{"compound": "Ni7AlP", "space_group": "Pmmm", "system": "(001) surface, no spin", "method": "DFT-LDA", "work function φ [eV]": 5.5}
{"compound": "Zr2CdO", "space_group": "P63/mmc", "system": "(10-13) surface", "method": "r²SCAN", "work function φ [eV]": 3.6}
{"compound": "Ta2Os", "space_group": "I4/mmm", "system": "(001) surface", "method": "r²SCAN", "work function φ [eV]": 3.8}
{"compound": "W3FeB3", "space_group": "Cmcm", "system": "(114) surface", "method": "r²SCAN", "work function φ [eV]": 4.7}
{"compound": "(02-21) Al2Co2Ge surface", "space_group": "No. 164", "system": "NSP calculation", "method": "r²SCAN", "work function φ [eV]": 4.5}
{"compound": "Ir3Sn7", "space_group": "Im-3m", "system": "(211) surface", "method": "DFT-LDA", "work function φ [eV]": 4.5}
{"compound": "(10-11) Zr2Th surface", "space_group": "No. 191", "method": "r²SCAN+rVV10", "work function φ [eV]": 3.6}
{"compound": "(10-17) anti-CdCl2-type diyttrium carbide surface", "method": "r²SCAN+rVV10", "work function φ [eV]": 3.0, "experimental value": "Y2C (R-3m): work function = 2.9 eV (polycrystal, photoelectron spectroscopy)"}
{"compound": "(2 0 1) CoFeTbCaSi4 surface", "space_group": "No. 11", "method": "r²SCAN", "work function φ [eV]": 3.7}
{"compound": "Na2Sc6S9", "space_group": "P-31m", "system": "(2-1-12) surface", "method": "r²SCAN", "work function φ [eV]": 3.5}
{"compound": "(1 1 2) Ga2Pd3La2 surface", "space_group": "No. 63", "method": "r²SCAN", "work function φ [eV]": 3.4}
{"compound": "(1 1 0) In2Ca3N3 surface", "space_group": "No. 139", "method": "r²SCAN", "work function φ [eV]": 3.5}
{"compound": "(01-18) CoMn2As3 surface", "space_group": "No. 166", "method": "r²SCAN", "work function φ [eV]": 4.7}
{"compound": "(1 1 0) Pd2ZrY surface", "space_group": "No. 38", "method": "r²SCAN", "work function φ [eV]": 3.5}
{"compound": "(0 1 0) Pd14MnLiS16 surface", "space_group": "No. 8", "method": "r²SCAN", "work function φ [eV]": 5.4}
{"compound": "(10-12) La5Si3 surface", "space_group": "No. 193", "method": "r²SCAN", "work function φ [eV]": 2.9}
{"compound": "(30-31) Ni5Pa surface", "space_group": "No. 191", "method": "r²SCAN", "work function φ [eV]": 4.2}
{"compound": "(0 0 1) NiPrGe2 surface", "space_group": "No. 63", "system": "NSP calculation", "method": "r²SCAN", "work function φ [eV]": 3.9}
{"compound": "(1 0 3) AlZr3Ge2Si3 surface", "space_group": "No. 63", "method": "r²SCAN", "work function φ [eV]": 4.0}
{"compound": "(2 2 1) Al2CuRh surface", "space_group": "No. 67", "method": "r²SCAN+rVV10", "work function φ [eV]": 4.6}
{"compound": "titanium tritelluride (TiTe3)", "space_group": "No. 11", "system": "(1 0 -2)-oriented surface", "method": "r²SCAN+D4", "work function φ [eV]": 4.6}
{"compound": "(0 0 1) Ti2NiS4 surface", "space_group": "No. 12", "method": "r²SCAN", "work function φ [eV]": 4.7}
{"compound": "(1 0 0) Ga5ZnNiCo surface", "space_group": "No. 31", "system": "NSP calculation", "method": "r²SCAN+rVV10", "work function φ [eV]": 4.3}
{"compound": "(0 1 0) RhY6Se5 surface", "space_group": "No. 12", "method": "r²SCAN", "work function φ [eV]": 2.8}